Simulation summary

AlCoNb₂ (F4̄3m) | PW91 | average volume per atom 16 Å³/atom
CPb₃ (Pm) | PBEsol | average volume per atom 28 Å³/atom
CsCl-type BrCs (Pm3̄m) | SCAN | average volume per atom 40 Å³/atom
AlBaF₂GaO₃ (P6̄2c) | PBEsol | average volume per atom 13 Å³/atom
ordered NbAs₀.₂₅P₀.₇₅ (C2) | PBEsol | average volume per atom 16 Å³/atom
O₂SnZn (P4mm), P = 1.5 GPa | r2SCAN+rVV10 | average volume per atom 16 Å³/atom
Ba₄Bi₃ (I4̄3d) | PBEsol | average volume per atom 41 Å³/atom; vs expt.: volume 41.94 Å³/atom (diffraction)
MoN₂Zr (R3̄m) | optB88-vdW | average volume per atom 11 Å³/atom
Al₂CuNi (P4/mmm) | PET-OMat-S (machine-learned potential) | average volume per atom 13 Å³/atom
LiCuI2 (P4/mmm) | PBEsol | average volume per atom 23 Å³/atom
La4AgHgCu2Sb8 (I-42m), -2% uniaxial strain along [001] | PET-MAD-S 1.6 (machine-learned potential) | average volume per atom 26 Å³/atom
NiFe2 (Fm-3m) | vdW-DF-C09 | average volume per atom 13 Å³/atom
FeMnNi₆ (P4/mmm), +1% equibiaxial strain in (100) | PBE | average volume per atom 11 Å³/atom
ordered PbTe₀.₅S₀.₅ (P4/mmm) | PET-OMat-S (machine-learned potential) | average volume per atom 32 Å³/atom
KLiTa2O6 (R32) | SevenNet-l3i5 (machine-learned potential) | average volume per atom 12 Å³/atom
MgO₃Zn₂ (P3m1) | PET-OMat-S+D3(BJ) (machine-learned potential) | average volume per atom 12 Å³/atom
Ge5SiN8 (I-4) | SevenNet-l3i5+D3(BJ) (machine-learned potential) | average volume per atom 11 Å³/atom
ThCr2Si2-type Ir₂Si₂Y, P = 9 GPa | LDA | average volume per atom 15 Å³/atom; vs expt.: Ir2Si2Y (P4/nmm) at ambient pressure: volume 16.12 Å³/atom (293 K, diffraction)
O₃PbTi (Amm2) | PET-OMAD-S (machine-learned potential) | average volume per atom 12 Å³/atom; vs expt.: O3PbTi (P4mm): volume 12.66 Å³/atom (90 K, diffraction)
CoMnNiRu (Pmmm) | WC | average volume per atom 11 Å³/atom
O₃Pr₂ (P3̄m1), [11̄00] axis strained uniaxially by +1.5% | PBEsol | average volume per atom 15 Å³/atom; vs expt.: unstrained O3Pr2 (P321): volume 15.40 Å³/atom (diffraction)
MgO₈Re₄ (R3̄m) | PBEsol | average volume per atom 11 Å³/atom
ordered Hf₀.₅Zr₀.₅N (P4/mmm) | BLYP | average volume per atom 12 Å³/atom
B1 HgTe, relaxed from the rocksalt structure | PET-OMat-S (machine-learned potential) | average volume per atom 29 Å³/atom; vs expt.: HgTe (F-43m): volume 33.70 Å³/atom (diffraction)
Ni₃P₄Ru₃ (Pmm2), [001] axis strained uniaxially by +1.6% | PBE | average volume per atom 13 Å³/atom
B₅Fe₅Ta₄V (Pmmn) | PBE | average volume per atom 11 Å³/atom
GeO₄Ti (F4̄3m) | WC | average volume per atom 23 Å³/atom
ordered In₀.₅Ga₀.₅Se₀.₅Te₀.₅ (P3̄m1), -1% equibiaxial strain in (0001) | r2SCAN+rVV10 | average volume per atom 29 Å³/atom
Na3Hg (Fm-3m), at 6 GPa | PET-OMat-S (machine-learned potential) | average volume per atom 22 Å³/atom
KBa2V2O7 (I4mm) | PBE+U | average volume per atom 14 Å³/atom
TlLuTe2 (R-3m) | PBE | average volume per atom 34 Å³/atom
SiTi (Fm3̄m) | PBEsol | average volume per atom 16 Å³/atom